According to MACE-MPA-0+D3(BJ) (machine-learned potential), ordered Cd0.5Zn0.5Se [P6_3mc, #186] has a volume per atom of 25.7 Å^3/atom.

According to PET-OMat-S (machine-learned potential), RbAu [Pm-3m, #221] (+0.75% (001) biaxial strain) has a volume per atom of 37.3 Å^3/atom. As measured, unstrained RbAu (Pm-3m) has a volume of 34.64 Å³/atom (diffraction).

At the PET-OMat-S (machine-learned potential) level, CoPd3Si4 [Pm, #6] (at 8 GPa) shows a volume per atom of 13.5 Å^3/atom.

According to LDA, InGaP2 [P3m1] has a volume per atom of 22.3 Å^3/atom.

At the PBE level, LiBeAs [P4/nmm] shows a volume per atom of 14.5 Å^3/atom. Experiment gives LiBeAs (P4/nmm) a volume of 14.57 Å³/atom (diffraction).

According to PBEsol, MnFeCo3Pt3 [R-3m, #166] has a volume per atom of 12.8 Å^3/atom.

According to r2SCAN, ordered Ge0.75Si0.25O2 [Pmm2, #25] has a volume per atom of 9.0 Å^3/atom.

At the PBEsol level, YBi2 [Cmcm, #63] shows a volume per atom of 28.5 Å^3/atom.

At the r2SCAN level, Zn2CdTe3 [Cmc21] shows a volume per atom of 30.6 Å^3/atom.

According to PBEsol, TiSe2 [P4_2/nmc, #137] has a volume per atom of 20.6 Å^3/atom. Measurements on TiSe2 (P-3m1) find a volume of 21.80 Å³/atom (diffraction).

At the SevenNet-l3i5 (machine-learned potential) level, NiAs-type NiS (ε_[1-100] = +1%, uniaxial) shows a volume per atom of 13.3 Å^3/atom. Experimentally, unstrained NiS (P63/mmc) has a volume of 13.60 Å³/atom (diffraction).

At the PBEsol level, SrLiMnAs2 [I-4m2, #119] shows a volume per atom of 19.6 Å^3/atom.

At the PET-OMAD-S (machine-learned potential) level, TiNiGe [Pnma] (+2.4% biaxial strain in the (010) plane) shows a volume per atom of 13.8 Å^3/atom.

At the rigid-ion Morse (force field) level, MgScAlO4 [R3m, #160] (at 4 GPa) shows a volume per atom of 10.5 Å^3/atom.

According to PET-OMat-S (machine-learned potential), NiMnO3 [R3, #146] has a volume per atom of 9.9 Å^3/atom.

At the AM05 level, YH3 [Fm-3m, #225] shows a volume per atom of 8.3 Å^3/atom. Experiment gives YH3 (P-3c1) a volume of 9.57 Å³/atom (diffraction).

At the CHGNet 0.3.0 (machine-learned potential) level, Mg5Zn2O7 [R-3m, #166] (ε_[11-20] = -0.75%, uniaxial) shows a volume per atom of 9.8 Å^3/atom.

At the MACE-MPA-0 (machine-learned potential) level, LiIn2Sn [Fm-3m] shows a volume per atom of 25.6 Å^3/atom.

According to PBEsol, ordered AlP0.25As0.5Sb0.25 [R3m, #160] (ε_[0001] = -0.5%, uniaxial) has a volume per atom of 23.7 Å^3/atom.

At the rigid-ion Morse (force field) level, ordered Ge0.5Si0.5O2 [I4_1md, #109] (ε_[001] = +2.25%, uniaxial) shows a volume per atom of 9.0 Å^3/atom.

According to Stillinger-Weber (force field), CdZn4SSe4 [R3m] has a volume per atom of 23.1 Å^3/atom.

At the MACE-MPA-0 (machine-learned potential) level, ordered LaGa0.5Al0.5S3 [C2/m, #12] shows a volume per atom of 21.2 Å^3/atom.

At the r2SCAN level, cubic LaTiO3 (-1.2% (001) biaxial strain) shows a volume per atom of 12.0 Å^3/atom. Experimentally, unstrained LaTiO3 (Pm-3m) has a volume of 12.05 Å³/atom (diffraction).

According to PBE, PtNi3Al4 [Pm, #6] has a volume per atom of 13.0 Å^3/atom.

According to PBEsol, ilmenite-type ZnSnO3 [R-3, #148] (at 4.5 GPa) has a volume per atom of 11.1 Å^3/atom.

At the PET-MAD-S 1.6 (machine-learned potential) level, ordered Sn0.375Si0.125Ge0.5 [Cm, #8] (ε_[010] = -2.25%, uniaxial) shows a volume per atom of 26.9 Å^3/atom.

At the PBEsol level, LiMgPdSn [F-43m, #216] shows a volume per atom of 16.6 Å^3/atom. In the lab, it shows a volume of 16.54 Å³/atom (diffraction).

According to PBE, Pb2HfNbO6 [P4/mmm, #123] (at 5 GPa) has a volume per atom of 13.6 Å^3/atom.

At the PET-OMat-S (machine-learned potential) level, MnPtNiIn [F-43m, #216] shows a volume per atom of 15.4 Å^3/atom.

According to SCAN, Co2PtNi9 [P4/mmm, #123] has a volume per atom of 10.9 Å^3/atom.

According to MACE-MPA-0 (machine-learned potential), Cd2Ta2O7 [Fd-3m] (+1% uniaxial strain along [110]) has a volume per atom of 13.3 Å^3/atom. In the lab, unstrained Cd2Ta2O7 (Fd-3m) shows a volume of 12.71 Å³/atom (diffraction).

According to PBEsol, MgY2NiAg [Cmmm, #65] (+4.5% (100) biaxial strain) has a volume per atom of 22.6 Å^3/atom.